{"compound": "one Mo atom on free-standing monolayer h-BN with a single B vacancy, at 6% biaxial tension", "method": "rev-vdW-DF2 on r2SCAN+rVV10 geometries", "remark": "the same calculation in r2SCAN+rVV10 missed its lab check", "maximum binding energy over all sites, relative to the free atom (positive = bound) [eV]": 10.19, "energy at the top of the pass-through barrier, relative to the atom far from the sheet [eV]": -9.74, "most favorable site energy, adatom on the perfect sheet as reference [eV]": -9.87, "ETS for penetration vs. adatom on the pristine sheet [eV]": -9.42}
{"compound": "OH-terminated amorphous Al2O3 (7.2 OH nm⁻²)", "system": "C atom (bonded to O and 2 C; one of 2 alike) of intact adsorbed acetylacetone (enol), adsorption density 0.90 nm⁻²", "method": "r2SCAN+rVV10", "remark": "one small patch, and a learned potential made the glass; the surface is metastable, as it has a lower form", "d(C–O) [Å]": 1.29, "minimum C–C bond length [Å]": 1.41, "d_max(C–C) [Å]": 1.48, "vertical offset Δz from the highest non-H atom of the pre-adsorption surface [Å]": 0.4}
{"compound": "wurtzite AlN with B on 8.33% of the cation sites, with the dopants filling whole columns along c", "system": "stress-free, Al44B4N48 cell", "method": "DFT-PBEsol", "remark": "the same calculation in HSE06 missed its lab check", "calculated bandgap (counting any defect levels) [eV]": 4.23}
{"compound": "amorphous In-Ga-Zn oxide (In:Ga:Zn = 1:1:4)", "system": "Zn atom (bonded to 5 O; 3.32 Å from the defect) at interstitial H (charge +1; as a hydroxyl; nearest metals Zn at 2.3 Å, Ga at 2.4 Å, Ga at 2.7 Å, Zn at 2.8 Å and Zn at 3.2 Å)", "method": "DFT-r2SCAN", "remark": "such values missed their lab check; a learned potential made the glass; includes a lasting rearrangement of the glass", "⁶⁷Zn NMR quadrupolar coupling parameter C_Q [MHz]": -13.3, "EFG tensor asymmetry": 0.36}
{"compound": "gaseous V(NH2)2", "system": "name: diamidovanadium", "method": "B2GP-PLYP-D3(BJ)//ωB97X-D3(BJ)", "remark": "not checked against measurements; a ground state's spin is unsure; the ion may have a lower form", "adiabatic electron affinity [eV]": 0.24, "VDE of the anion [eV]": 0.60}
{"compound": "reaction Ir(acac)(CO)2* → Ir(CH3C(O)CC(CH3)O)(CO)2* + H* on Ir(111) precovered with 5.0 O per nm²", "system": "1.61 nm² cell, acac: acetylacetonate", "method": "r2SCAN+rVV10//rev-vdW-DF2", "remark": "this method puts whole depositions too far uphill", "reaction energy with each species adsorbed separately [eV]": -0.27}
{"compound": "Ag2ScAl", "space_group": "Fm-3m", "method": "DFT-r2SCAN", "lattice parameter a [Å]": 6.560, "experimental value": "a = 6.564 Å (diffraction)"}
{"compound": "gas-phase reaction SiH3I → SiHI + H2", "method": "optB88-vdW//PBE0-D3(BJ)", "remark": "not checked against measurements", "298 K enthalpy of reaction [kJ mol⁻¹]": 167.4}
{"compound": "single Pt adatom on the Rh(100) surface", "method": "transition-state theory on r2SCAN+rVV10", "remark": "this method missed its lab check on barriers; the program warned about an electronic state; the prefactor is assumed, and may be tenfold off", "rate per path of the adatom exchange mechanism with a surface-layer atom at 25 °C [s⁻¹]": 3.3e-07, "rate per path of the adatom exchange mechanism with a surface-layer atom at 100 °C [s⁻¹]": 0.0020, "rate per path of the adatom exchange mechanism with a surface-layer atom at 250 °C [s⁻¹]": 40, "rate per path of the adatom exchange mechanism with a surface-layer atom at 400 °C [s⁻¹]": 9800}
{"compound": "gaseous Fe(allyl)⁻", "system": "quintet, anion of: (allyl)iron", "method": "B2GP-PLYP-D3(BJ)//ωB97X-D3(BJ)", "remark": "the triplet is spin-contaminated, so the true gap may differ much; an electronic state is unsure", "relative electronic energy of the triplet (quintet = 0) [eV]": -0.01}
{"compound": "gas-phase dissociative ionization e⁻ + MoMeF → MoF + CH3⁺ + 2 e⁻", "method": "B2GP-PLYP-D3(BJ)//ωB97X-D3(BJ)", "remark": "not checked against measurements", "thermochemical onset at 0 K [eV]": 12.22}
{"compound": "Si(100)-(2×1), with one H on each dimer atom", "system": "etch step (*Si)SiCl3 + HCl(g) → *SiH + SiCl4(g) (HCl breaking the last Si-Si back bond; once the site has reacted with 2 HCl), 1.18 nm² cell", "method": "HSE06-D3(BJ)//r2SCAN+rVV10", "remark": "not checked against measurements; other bonds change too", "E_rxn, isolated reactants to isolated products [eV]": -0.65, "ΔE_rxn (separated reactants → adsorbed products, before desorption) [eV]": 0.52}